Simulation summary

With HSE06 hybrid DFT, we obtain for Cs2KBi (F-43m) a calculated band gap of 0.9 eV. With HSE06 hybrid DFT, we obtain for BaCaPb (F-43m) a calculated band gap of 0.6 eV. With r2SCAN meta-GGA, we obtain for KCuBr2 (Pa-3) (spin-unpolarized) a calculated band gap of 3.2 eV. Calculations on Li4CuCl5 (P2/m) with HSE06 hybrid DFT yield a calculated band gap of 4.4 eV. With HSE06 hybrid DFT, we obtain for RbI (P63/mmc) a calculated band gap of 4.7 eV. Measurements on RbI (rocksalt, Fm-3m) find a band gap of 6.1 eV. With r²SCAN+rVV10, we obtain for Rb2Hg(TeO3)2 (R-3m) a calculated band gap of 2.7 eV. With r2SCAN meta-GGA, we obtain for KB2H7 (Imm2) a calculated band gap of 6.5 eV. With HSE06 hybrid DFT, we obtain for Ba3PtSn (Pnma) a calculated band gap of 0.3 eV. With r2SCAN meta-GGA, we obtain for NaAg4F5 (I4/m) a calculated band gap of 0.7 eV. With DFT (PBE), we obtain for Ta4PtSi (P4/mcc) a calculated band gap of 0.0 eV. With DFT (PBE), we obtain for CsCl (F-43m) a calculated band gap of 4.3 eV. Measurements on CsCl (Pm-3m) find a band gap of 8.3 eV. With HSE06 hybrid DFT, we obtain for Ru2ZrGe (Fm-3m) a calculated band gap of 0.6 eV. With r²SCAN+rVV10, we obtain for SrGe3Br5 (P-3m1) a calculated band gap of 0.0 eV. With HSE06 hybrid DFT, we obtain for TlAgCd2S4 (I-4) a calculated band gap of 1.1 eV. Calculations on NbNCl (Pmmn) with HSE06+D3 yield a calculated band gap of 0.0 eV. With GW (G₀W₀@HSE06), we obtain for SrOsF8 (P-42m) (start: HSE06) a calculated band gap of 4.2 eV.